We ran GGA-PBE on NaLaTi2O6 (P4/mmm) and found that its cell volume per atom is 12.0 Å^3/atom.
We ran SevenNet-l3i5 (machine-learned potential) on Se4TiZr (P-4m2) and found that its cell volume per atom is 23.3 Å^3/atom. Experiment gives Se4TiZr (P2/m) a volume of 23.13 Å³/atom (diffraction).
When S3TeW2 (Imm2) is calculated with PBE+D3(BJ), the cell volume per atom is 19.3 Å^3/atom.
When B3C3Ce (R3m) is calculated with GGA-PBEsol, the cell volume per atom is 9.4 Å^3/atom.
When K5LiSe3 (P-62m) (at 2 GPa) is calculated with PET-MAD-S 1.6 (machine-learned potential), the cell volume per atom is 30.7 Å^3/atom.
When SSeZn2 (P3m1) (-2.4% biaxial strain in the (0001) plane) is calculated with PET-OMAD-S (machine-learned potential), the cell volume per atom is 20.1 Å^3/atom.
We ran GGA-PBEsol on ClLi4P (R-3m) and found that its cell volume per atom is 18.0 Å^3/atom.
When Sb4Bi3Br3 (C2/m) is calculated with GGA-PBEsol, the cell volume per atom is 32.5 Å^3/atom.
When LiNb2O5 (Pmmn) is calculated with PBE+D3(BJ), the cell volume per atom is 12.3 Å^3/atom.
We ran PBE+D3(BJ) on I2NbP2Sc (Pm) and found that its cell volume per atom is 26.8 Å^3/atom.
When Ba2O6SnTi (Fm-3m) (+2% biaxial strain in the (001) plane) is calculated with GGA-PBE, the cell volume per atom is 14.1 Å^3/atom.
We ran GGA-PBEsol on CoFe (Pm-3m) and found that its cell volume per atom is 10.9 Å^3/atom. In experiments on it, the volume is 11.66 Å³/atom (diffraction).
When PbSiP2 (R3m) (at 1 GPa) is calculated with PBE+D3(BJ), the cell volume per atom is 24.7 Å^3/atom.
We ran r²SCAN on Cd2MgS4Zn (R3m) and found that its cell volume per atom is 23.2 Å^3/atom.
When Zn4Te3S (P1) is calculated with PET-OMAD-S (machine-learned potential), the cell volume per atom is 25.7 Å^3/atom.
We ran MACE-MPA-0 (machine-learned potential) on Ge4SnV3 (P-43m) and found that its cell volume per atom is 24.2 Å^3/atom.
We ran EDIP (force field) on SiC (P3m1) (-0.75% biaxial strain in the (0001) plane) and found that its cell volume per atom is 10.3 Å^3/atom. As measured, unstrained SiC (R3m) has a volume of 10.33 Å³/atom (diffraction).
When Ge3Si7 (R3m) is calculated with GGA-PBEsol, the cell volume per atom is 20.8 Å^3/atom.
We ran GGA-PBE on manganese metavanadate (C2/m) (at 16 GPa) and found that its cell volume per atom is 10.0 Å^3/atom.
When La2Sb (I4/mmm) is calculated with PET-OMAD-S (machine-learned potential), the cell volume per atom is 31.7 Å^3/atom. Experimentally, it has a volume of 32.32 Å³/atom (diffraction).
When ilmenite-type lithium niobate (R-3) (at 4 GPa) is calculated with GGA-PBEsol, the cell volume per atom is 10.6 Å^3/atom. Experiment gives LiNbO3 (R-3) at ambient pressure a volume of 11.26 Å³/atom (diffraction).
We ran rigid-ion Morse (force field) on titanium orthosilicate (Cmmm) (-0.8% biaxial strain in the (001) plane) and found that its cell volume per atom is 9.3 Å^3/atom.
We ran WC on willemite-II silicon nitride and found that its cell volume per atom is 9.7 Å^3/atom. Measurements on Si3N4 (P63/m) find a volume of 10.39 Å³/atom (200 K, diffraction).
When AgGaMgPt (F-43m) (at 4 GPa) is calculated with GGA-PBE, the cell volume per atom is 16.1 Å^3/atom.
We ran PBE+D3(BJ) on Sn (Pm-3m) and found that its cell volume per atom is 28.2 Å^3/atom. Experiment gives Sn (I41/amd) a volume of 27.06 Å³/atom (298 K, diffraction).
We ran rSCAN on Hg3S2Se (P3m1) and found that its cell volume per atom is 27.3 Å^3/atom.
We ran GGA-PBE on trichromium silicide (Fm-3m) (remark: doubtful) and found that its cell volume per atom is 11.7 Å^3/atom. In the lab, Cr3Si (Pm-3n) shows a volume of 11.81 Å³/atom (diffraction).
When CdGeMgO6Sn (R3) (+1% uniaxial strain along [1-100]) is calculated with GGA-PBEsol, the cell volume per atom is 11.0 Å^3/atom.
When wurtzite boron nitride is calculated with DFT-LDA, the cell volume per atom is 5.8 Å^3/atom. Experiment gives BN (F-43m) a volume of 5.91 Å³/atom (diffraction).
When SnCuS2 (P4mm) (at 2 GPa) is calculated with r2SCAN+rVV10, the cell volume per atom is 20.4 Å^3/atom.
We ran GGA-PBEsol on MgScGaC2 (P-4m2) and found that its cell volume per atom is 14.4 Å^3/atom.
We ran GGA-PBE on indium germanate (Fd-3m) (-1% biaxial strain in the (110) plane) and found that its cell volume per atom is 10.8 Å^3/atom. In the lab, unstrained In2Ge2O7 (C2/m) shows a volume of 12.54 Å³/atom (diffraction).